{"formula": "N2VW", "sg": "Imm2", "xc": "GGA-PBEsol", "volume per atom [A^3/atom]": 9.2}
{"formula": "MgCdTe2", "sg": "I-42d", "xc": "GGA-PBEsol", "ΔE relative to R3m [meV/atom]": 0.55}
{"formula": "ordered GdAs0.5P2.5", "sg": "C2/m", "xc": "PBE+U", "largest local magnetic moment (spin contribution) [μB]": 6.910}
{"formula": "V3SSe2Te3", "case": "sheet, on the lattice of Pt3SSe2Te3", "xc": "DFT-LDA", "magnetic moment [μB per atom]": 0.41}
{"formula": "CaTiMoO6", "sg": "P312", "xc": "GGA-PBEsol", "m_h* (harmonic average over directions) [m_e]": 1.818}
{"formula": "BiBr2CuI2", "sg": "P2/m", "case": "at a pressure of 6 GPa", "xc": "LDA (VWN)", "electron effective mass m* [m_e]": 0.33}
{"formula": "AlCu", "sg": "Cmmm", "xc": "PET-OMat-S (machine-learned potential)", "volume per atom [A^3/atom]": 13.8, "experiment": "AlCu (C2/m): volume 14.03 Å³/atom (diffraction)"}
{"formula": "WTe2", "sg": "Pnma", "xc": "DFT-LDA", "volume per atom [A^3/atom]": 24.8}